According to PBEsol, β-cristobalite silica (#122) (remark: doubtful) has a hole effective mass (harmonic mean over directions) of 3.131 mₑ. According to PBE, Al2As2InN (#119) has a GH of 36.13 GPa, a Young's modulus E in the Hill approximation of 94.14 GPa, an elastic stiffness c11 of 139.6 GPa, an elastic stiffness c12 of 61.76 GPa, an elastic stiffness c13 of 60.02 GPa and an elastic stiffness c33 of 91.05 GPa. According to SevenNet-0 (machine-learned potential), Al3CoNiRu (#99) has a ΔEf of -0.70 eV/atom. According to PBEsol, CMoV (#156) (constrained to the TaVC lattice) has an intrinsic resistivity at 300 K of 13.5 uOhm cm. At the PET-MAD-S 1.6 (machine-learned potential) level, hexagonal sodium phosphide ((0001)-plane biaxial strain: +1%) shows a minimum optical phonon frequency ω_min at the Γ point (imaginary modes negative) of -34.30 1/cm. According to LDA, PtRh (#166) has a DOS within ~0.2 eV of EF of 1.710 states/eV per atom and an average electron speed at the Fermi level of 4.258 10⁵ m/s. At the HSE06@PBE level, M'-yttrium tantalate shows a calculated direct band gap of 6.377 eV. When YTaO4 (C2/c) is measured, the band gap is 5.0 eV (transmittance). At the PBEsol level, TiMo2 (I4/mmm) shows a bulk modulus B of 210 GPa. At the PBE+SOC level, CuPt (#187) shows a DOS within ~0.2 eV of EF of 0.441 states/eV per atom and an average electron speed at the Fermi level of 6.676 10⁵ m/s. At the WC level, GaBAs2 (I-42d) shows a calculated bandgap of 0.77 eV. At the PBEsol level, Heusler ScCu2In (Fm-3m) shows a bulk modulus B of 111 GPa. At the PET-OMAD-S (machine-learned potential) level, NTaV (#129) shows a minimum optical phonon frequency ω_min at the Γ point (imaginary modes negative) of 104.0 1/cm. According to PBEsol, ordered Mg0.5Zn0.5O (#186) has a ΔEf of -2.09 eV/atom. At the r2SCAN level, LaAu (Cmcm) shows a DOS within ~0.2 eV of EF of 0.655 states/eV per atom and an average electron speed at the Fermi level of 4.708 10⁵ m/s. According to rSCAN, zinc-blende CdS (F-43m) has a calculated direct band gap of 1.499 eV. Experiment gives it a band gap of 2.5 eV (cubic, direct). According to PBEsol, zinc oxide (ZnO) (#216) has a GH of 38.80 GPa, a Young's modulus E in the Hill approximation of 106.8 GPa, an elastic stiffness c11 of 169.2 GPa, an elastic stiffness c12 of 132.4 GPa, an elastic stiffness c44 of 63.60 GPa and a highest Γ-point phonon frequency of the simulation cell of 528.9 1/cm. Measurements on ZnO (hexagonal, P63mc) find a Young's modulus of 122 GPa (293 K, polycrystal average from single-crystal data). Measurements on ZnO (zincite, P63mc) find a shear modulus of 46.3 GPa (298 K, isotropic average, constant electric field).